Computed values

Mo2GaC MAX phase (P63/mmc), (10-10) surface, 13.1 Å film by HISS (remark: doubtful: it includes the strain energy of another functional's geometry) => surface energy γ 2.92 J/m²
MnCrF5 (#15) by r2SCAN => unit-cell edge length a 8.598 Å, b-axis length 6.280 Å, length of lattice vector c 7.366 Å, β angle of the conventional unit cell 115.5 ° [experimental value: a = 8.586, b = 6.291, c = 7.381 Å (structure determination, on the paper's own axes)]
ZrNbTe4 (#12), Te_{Nb}^0, 36-atom supercell, elemental reference states by r2SCAN (remark: doubtful: it includes the strain energy of another functional's geometry) => defect formation energy 2.41 eV
Sr2BiI (R-3m), (11-20) surface, 4.9 Å film by HSE06 => ionization potential (IP) 4.06 eV
HfMoSi4 (#123), V_{Mo}^0, calculated in a cell of 24 atoms by LAK => near-Fermi-level density of states (DOS, window half-width ≈ 0.4 eV) 0.329 states/eV per atom
In3Te4 (#166) by HSE12 => near-Fermi-level density of states (DOS, window half-width ≈ 0.4 eV) 0.182 states/eV per atom
BaMn2Al9 (#191), Sn_{Al} (2-fold site), 5.56% Sn substitution by PBEsol+DMFT => largest persistent d-electron local moment in the paramagnet 1.071 Bohr magnetons, largest instantaneous d-electron local moment 2.086 Bohr magnetons
Cs2KI3, (11-20) film, about 10 Å thick ({110} on the underlying cubic axes) by HSE06 => ionization potential (IP) 5.91 eV
SrPdF6(11-20) surface (#166), 14.5 Å thin film by PBEsol => electron affinity 6.69 eV
MgPt2Al(110) surface (#123), 8.2 Å thin film by r2SCAN => average nearest-neighbor distance ⟨dNN⟩ 2.609 Å, film thickness t from the outermost nuclear positions 6.543 Å, minimum atomic pair distance r_min 2.483 Å
CoCu3Ni (#8) by HSE12s (remark: doubtful: it relaxed to a cell whose proportions differ from the given one's by over 8%) => total magnetic moment per atom 0.60 μB/atom
LiSr2RuO6 (#225), V_{Sr}^0, 40-atom supercell, elemental reference states by SevenNet-l3i5 (machine-learned potential) => defect formation energy 7.81 eV
TiBiO4 (#63) by SevenNet-0 (machine-learned potential) => E_f -1.96 eV per atom
NbCo5 (#216), Zr_{Nb}, 1-in-4 replacement by r2SCAN => near-Fermi-level density of states (DOS, window half-width ≈ 0.4 eV) 1.106 states/eV per atom, spin polarization near EF -59.88 %, total spin moment per cell 30.19 Bohr magnetons, largest on-site spin moment 1.812 Bohr magnetons
Sn3S4Se2, V_{Sn}^0 in a sheet, calculated in a cell of 36 atoms by HSE12 (remark: doubtful) => electron affinity 4.79 eV
Ga2S2Te (#109) by r2SCAN+rVV10 => calculated widest gap in the density of states around EF 2.481 eV, calculated E_LUMO − E_HOMO 2.481 eV